Crystal; Space group; System; measured; Functional; Remark; Result
CdZn₃GeO₆; R3m; -; -; SevenNet-0+D3(BJ) (machine-learned potential); without LO-TO splitting; highest phonon wavenumber at q = 0 (without LO–TO splitting) 618 1/cm
Ta₂HfMoP₄; P3m1; same cell size and shape as Ta₂NbMoP₄; -; DFT (PBEsol); doubtful; "phonon-limited basal-plane resistivity at 300 K 37.04 uOhm cm; phonon resistivity ρph parallel to c at T = 300 K 73.37 uOhm cm; e-ph coupling constant 0.181; electronic MFP λe (T = 300 K) 9.087 nm"
ordered AlAs₀.₆Sb₀.₄; I4̄m2; -; -; HSE06 hybrid DFT; -; calculated band gap 1.62 eV
LaSc₂Ga₃; P4/mmm; (001) biaxial strain, ε∥ = +1.6%, ε⊥ = 0; -; r2SCAN meta-GGA; without LO-TO splitting; highest phonon wavenumber at q = 0 (without LO–TO splitting) 221 1/cm
Zr6Al3CN2; C2/m; -; -; DFT (PBEsol); -; volume per atom 16.3 Å³/atom
LaAg₂Ga₂; I4/mmm; -; -; SOGGA11; -; density of states within about 0.2 eV of the Fermi energy 0.561 states/eV per atom
TaTiHfNb₃Si₄; Pm; -; -; r²SCAN+D3(BJ); -; "density of states within about 0.4 eV of the Fermi energy 0.338 states/eV per atom; mixing energy relative to TaTiNb₄Si₄ and TaTiHf₄Si₄ in the P4/m structure -11.51 meV atom⁻¹"
TiMoPtAl; Pmmm; -; -; r2SCAN meta-GGA; -; electron-phonon resistivity at 300 K 38.8 uOhm cm
SrGaP; P3m1; -; -; optB86b-vdW; -; volume per atom 24.3 Å³/atom
Rb₂Ga₂SeTe₃; C2; -; -; PBE0+SOC; -; volume per atom 36.5 Å³/atom
Al6AsN5; P31m; -; -; DFT-LDA; -; volume per atom 11.7 Å³/atom
ordered Cd₀.₄Hg₀.₆Te; R3m; biaxial ε∥ = -1%, (0001) plane; -; HSE06 hybrid DFT; -; calculated lowest direct band-gap energy E_dir 0.410 eV
BaSrAu; P2/m; -; -; r²SCAN+SOC; -; density of states within about 0.4 eV of the Fermi energy 0.814 states/eV per atom
pyrite-type PtP₂; Pa3̄; -; volume = 15.40 Å³/atom (diffraction); DFT (PBEsol); -; volume per atom 15.4 Å³/atom
NbRh₂Al₃; P4/mmm; -; -; r²SCAN+rVV10+SOC; -; volume per atom 14.3 Å³/atom
Sc₃VP₄; P3m1; -; -; RPA@r²SCAN; doubtful: it includes the strain energy of another functional's geometry; E_form -1.30 eV/atom